DFT results

DFT-PBEsol run on WC-type NbN, +1.2% biaxial strain parallel to (10-10) finished: volume per atom = 10.8 Å³/atom; vs experimental value: unstrained NbN (P-6m2): volume 10.44 Å³/atom (diffraction)
DFT-PBE run on In3NAs2 (Immm) finished: volume per atom = 20.2 Å³/atom
PET-OMAD-S (machine-learned potential) run on Ga4AsSb3 (Amm2) finished: volume per atom = 27.0 Å³/atom
DFT-PBEsol run on hcp Ru (P63/mmc), at a pressure of 6 GPa finished: volume per atom = 13.1 Å³/atom; vs experimental value: Ru (P63/mmc) at ambient pressure: volume 13.57 Å³/atom (diffraction)